Simulation summary

Crystal & Space group & System & Method & Remark & V/N [A^3/atom] & experiment \\
\hline
PuGe$_3$ & P4/mmm & - & r2SCAN meta-GGA & - & 19.0 & - \\
NiYSb & F-43m & under biaxial strain of -1.6% in the (001) plane & DFT-LDA & - & 19.6 & unstrained NiYSb (F-43m): volume = 20.96 Å³/atom (diffraction) \\
SnB$_2$VO$_6$ & R-3 & uniaxially strained by -2.4% along [0001] & r2SCAN meta-GGA & - & 10.7 & - \\
Sr2PtCoSi2 & P-4m2 & +0.8% biaxial strain in the (001) plane & MACE-MPA-0 (machine-learned potential) & doubtful: it relaxed to a cell whose proportions differ from the given one's by over 8% & 23.5 & - \\
RbBrF$_2$ & R-3m & - & SCAN & - & 26.1 & - \\
C$_{10}$H$_4$N$_2$S$_2$ & P-1 & - & HSE06+D3(BJ) & - & 12.5 & volume = 12.78 Å³/atom (173 K, diffraction) \\
MnAcTeO$_6$ & P312 & - & r2SCAN meta-GGA & - & 14.2 & - \\
Mg$_2$Cd$_6$Se$_5$Te$_3$ & P3m1 & - & r2SCAN meta-GGA & - & 30.6 & - \\
Al$_3$B$_3$Sb$_4$As$_2$ & P3m1 & under biaxial strain of -1.6% in the (0001) plane & HSE06 hybrid DFT & - & 21.1 & - \\
Cr3Pd & Pm-3n & - & r2SCAN meta-GGA & - & 12.3 & - \\
RbZn4As3 & P4/mmm & -0.5% biaxial strain in the (001) plane & DFT (PBEsol) & - & 21.7 & unstrained RbZn4As3 (P4/mmm): volume = 22.52 Å³/atom (200 K, diffraction) \\
TiSnPb$_2$O$_6$ & P4/mmm & - & MACE-MPA-0 (machine-learned potential) & - & 13.2 & - \\
Au4CuBi4 & I-42m & - & r2SCAN meta-GGA & - & 24.1 & - \\
CF3I & Cmce & at 1.5 GPa & r²SCAN+rVV10 & - & 17.5 & - \\
CoRhV$_2$ & P4/mmm & - & PET-OMat-S (machine-learned potential) & - & 12.7 & - \\
C4H11NO2 & P21/c & at 1.5 GPa & rVV10 & - & 7.0 & C4H11NO2 (P21/c) at ambient pressure: volume = 7.95 Å³/atom (200 K, diffraction) \\
WMoTa$_2$Si$_2$C$_6$ & Cm & under biaxial strain of +1.2% in the (001) plane & HISS & - & 12.3 & - \\
Al$_2$Co$_5$V & R-3m & - & DFT (PBEsol) & doubtful & 11.2 & - \\
SbGa$_3$Se$_4$Te$_2$ & Cm & uniaxially strained by -0.8% along [100] & r2SCAN meta-GGA & - & 29.8 & - \\
Ti$_3$WSe$_8$ & P-6m2 & - & rev-vdW-DF2 & - & 21.5 & - \\
V$_2$Ta$_4$Ge$_5$ & Ibam & - & r2SCAN meta-GGA & - & 15.4 & - \\
ScCuBe$_2$Te$_4$ & Fmm2 & - & r2SCAN meta-GGA & - & 26.5 & - \\
PbIn$_4$Ge$_3$Te$_4$ & Pm & - & HSE06+D3(BJ) & - & 31.1 & - \\
YAu4Hg2 & I4/mmm & - & PET-OMAD-S (machine-learned potential) & - & 19.7 & - \\
Sr$_2$SiGeH$_{12}$ & R-3m & under biaxial strain of -1.2% in the (0001) plane & DFT (PBEsol) & - & 9.5 & - \\
LaMnNP & P4/nmm & no spin & HSE06 hybrid DFT & - & 14.5 & - \\
GaSc$_2$Sb & Cmcm & uniaxially strained by -3.6% along [001] & r2SCAN meta-GGA & - & 22.5 & - \\
U2PtC2 & I4/mmm & - & HISS & doubtful & 16.5 & - \\
PdRbCsGe$_2$ & P-6m2 & - & DFT (PBEsol) & - & 43.3 & - \\
Cu2HgSnS4 & I-42m & at 6 GPa & r2SCAN meta-GGA & - & 19.9 & - \\
SnC & P-4m2 & - & PET-OMat-S (machine-learned potential) & - & 17.9 & - \\
InCs$_2$Cl$_5$ & P4/mmm & uniaxially strained by +0.5% along [100] & HSE06 hybrid DFT & - & 37.5 & - \\